Simulation summary

zincblende SeZn; DFT (r2SCAN); electronic dielectric permittivity ε_el (r2SCAN meta-GGA) 6.40 [experiment: electronic permittivity = 5.9]
Ti₂O(0001) [P3̄m1]/SrMg₂As₂(0001) [P3̄m1] Schottky contact; r²SCAN+rVV10 with HSE06 band edges (remark: this method failed a lab check: a barrier's change between two metals on one substrate); Schottky barrier to the conduction band 0.317 eV; Schottky barrier to the valence band 1.54 eV
Ti₃AlC(110) [Pm3̄m]/RuAs₂(010) [Pnnm] Schottky contact; r²SCAN+rVV10 with HSE06 band edges (remark: this method failed a lab check: a barrier's change between two metals on one substrate); Schottky barrier to the conduction band 0.0462 eV; Schottky barrier to the valence band 0.952 eV
film of YSi(111) [Cmcm] on YGe(111) [Cmcm]; r²SCAN+rVV10; ideal work of separation (W_sep) 2.53 J/m^2; closest atomic contact across the interface 2.58 Å; ΔΦ (film relative to the substrate) -0.0776 eV